Simulation summary

PBEsol run on cubic ErNi4Ag in F-43m, No. 216, (001) biaxial strain, ε∥ = -1.5%, ε⊥ = 0 finished: largest spin moment on one atom = 2.659 μB, mean in-plane stress, positive in tension = -5.745 GPa
PBE run on orthorhombic Y2CoNi2P5 in Ibam, No. 72 finished: largest spin moment on one atom = 0.000 μB
r2SCAN run on orthorhombic MgVB3O7 in Cmme, No. 67 finished: largest spin moment on one atom = 1.860 μB
PBEsol run on rhombohedral manganese(III) oxide in R-3c, No. 167, ferromagnetic finished: largest spin moment on one atom = 1.680 μB; vs measured: Mn2O3 (Pbca): ordered moment 3.1 μB (for Mn, 2 K, neutron powder diffraction)